Compound  Space group  System  Theory  Result  experimental value
YZrCoNiAl  Pmm2  2 + 2 superlattice  r2SCAN  volume 17.1 Å³ per atom  -
tetragonal CuAlBr4  I-4, tetragonal  -  DSH  calculated band gap 6.22 eV  CuAlBr4 (P-42c): optical gap = 4.39 eV (powder, diffuse reflectance onset)